Simulation summary

compound & symmetry & system & theory & remark & result & observed \\
\hline
β-TaNO & - & +2% uniaxial strain along [100] & SevenNet-l3i5 (machine-learned potential) & - & atomic volume 11.0 Å³/atom & unstrained TaNO (P21/c): volume = 10.76 Å³/atom (diffraction) \\
C15 ZrV$_{2}$ & - & - & DFT-PBEsol & - & D(E$_{F}$) 2.046 states/eV per atom & - \\
RbBe2BO3F2 & R32 & on the lattice of CsBe2BO3F2 & HSE06@PBE & - & computed band gap 7.44 eV & unstrained RbBe2BO3F2 (R32): optical gap = 8.18 eV (UV absorption edge) \\
TiGe & P6$_{3}$/mmc, no. 194 & started as P63/mmc & WC & - & computed band gap 0.00 eV & - \\
ordered Ge$_{0.5}$Si$_{2.5}$N$_{4}$ & Pm, no. 6 & +2.25% biaxial strain in the (001) plane & GFN1-xTB (tight binding) & - & atomic volume 11.9 Å³/atom & - \\
HfCoNiSi$_{2}$ & I$\bar{4}$m2, no. 119 & +2.4% biaxial strain in the (110) plane & DFT-PBEsol & - & relative change in the (110) interplanar spacing -1.790 % & - \\
Pd2GeSi & Pmc21 & - & MACE-MPA-0 (machine-learned potential) & - & lowest zone-centre optic mode frequency (negative when imaginary) 78.52 cm^-1 & - \\
Mo$_{2}$Ru$_{5}$Co & Amm2, no. 38 & +1% biaxial strain in the (010) plane & MACE-MPA-0 (machine-learned potential) & - & atomic volume 14.2 Å³/atom & - \\
copper(I) bromide (CuBr) & P6$_{3}$mc, no. 186 & on the lattice of CuCl & DFT-PBE & without LO-TO splitting & highest-frequency Γ mode without LO–TO splitting 229 cm^-1 & unstrained CuBr (F-43m): highest zone-centre phonon = 135 cm⁻¹ (77 K, inelastic neutron scattering) \\
SnMoSSe$_{3}$ & P3m1, no. 156 & - & PBE+D3(BJ) & - & mean density of states in a window of roughly ±0.2 eV centred on E$_{F}$ 0.344 states/eV per atom & - \\
spinel tin nitride & - & at 6 GPa & DFT-PBE & doubtful & reciprocal of the direction-averaged inverse hole effective mass 0.827 m_0 & - \\
PbAlGeH & P3m1, no. 156 & - & LDA (VWN) & - & computed band gap 0.00 eV & - \\